Computed values

Crystal  Space group  System  Theory  Formation energy [eV/atom]  measured
AlBr3  P21/c  -  HSE06+D3  -1.18  formation enthalpy -527.2 kJ/mol (monoclinic, 298 K)
GdPt  Pnma  -  optB86b-vdW  -1.24  formation enthalpy -218.6 kJ/mol (powder, direct synthesis calorimetry)
BiISe  Pnma, No. 62  -  PBE0  -0.46  formation enthalpy -103 kJ/mol, or -0.355 eV per atom (at 298 K, by electromotive force measurements)
AlCl₃  C2/m, No. 12  -  r2SCAN+rVV10  -1.86  formation enthalpy -166.2 kcal/mol (298 K)
wurtzite CdS  P63mc  -  PET-OMat (a learned potential that was trained on PBE), at its own relaxed structure and not DFT's  -0.64  formation enthalpy -162 kJ/mol, or -0.84 eV/atom (α (hexagonal), 298 K)
β-FeO₄S  -  -  r2SCAN+D4  -1.51  FeO4S (phase not stated): formation enthalpy -928.4 kJ/mol (298 K)
rock-salt IRb  -  -  AM05  -1.48  formation enthalpy -333.9 kJ/mol, or -1.73 eV/atom (B1, 298.15 K)
Tl2TeBr6  P4/mnc  -  rVV10  -0.61  -
alpha-BW  I4₁/amd, No. 141  -  MS2  -0.29  formation enthalpy -17 kcal/mol (298 K)
beta-Ge₃N₄  -  -  LAK  -0.13  Ge3N4 (phase not stated): formation enthalpy -61.9 kJ/mol (298 K)
C49 Si₂Zr  -  -  r2SCAN+D4  -0.68  formation enthalpy -162 kJ/mol, or -0.559 eV/atom
Fe₂GeO₄  Fd-3m, No. 227  -  optB88-vdW  -1.45  -
CsLu₇S₁₁  Cmce, No. 64  -  r²SCAN  -2.30  -
monoclinic MoO2  P21/c  -  B3LYP  -2.09  formation enthalpy -588.7 kJ/mol (298 K)
Se₃Zr  P2₁/m, No. 11  -  revTPSS  -1.15  -
Bi2Ge3O9  P63/m  -  r2SCAN+rVV10, corrected for spin-orbit coupling  -1.63  -
D022 Pt₃V  I4/mmm, No. 139  on the r2SCAN structure  RPA  -0.50  formation enthalpy -110 kJ/mol (direct synthesis calorimetry at 1473 K)
cubic spinel Ga₂O₄Zn  -  -  revPBE  -1.61  -
AlI₃  P2₁/c, No. 14  -  MACE-MPA-0 (a learned potential that was trained on PBE), at its own relaxed structure and not DFT's  -0.68  formation enthalpy -302.9 kJ/mol (polycrystal, 298.15 K, solution calorimetry)
NH6AsO4  I-42d  -  vdW-DF2  -0.79  formation enthalpy -251.47 kcal/mol (298 K)
full-Heusler MnRu₂Si  -  -  MS2  -0.52  -
rock-salt NU  -  -  BLYP  -1.33  formation enthalpy -290.8 kJ/mol, or -1.507 eV/atom (rock-salt)
B3 MgS  -  -  revPBE  -1.39  MgS (Fm-3m): formation enthalpy -1.8 eV/atom (298 K)
LiI  Fm-3m  -  LDA  -1.25  formation enthalpy -64.8 kcal/mol (single crystal, 298 K)